rev-vdW-DF2 gives the gallium antimonide GaSb in P4/nmm a volume of 23.7 Å³/atom.
WC gives the gold chromium oxide AuCrO2 in R-3m (remark: not the ground state) a largest spin moment on one atom of 2.695 μB.
r2SCAN meta-GGA gives intermetallic LuNi5 in P6/mmm a magnetic moment of 0.32 μB/atom.
PBE+D3(BJ) predicts that the lead bismuth telluride PbBi6Te10 in R-3m (-0.75% isotropic strain within the (0001) plane) has a volume of 33.3 Å³/atom. Experimentally, unstrained PbBi6Te10 (R-3m) has a volume of 33.75 Å³/atom (diffraction).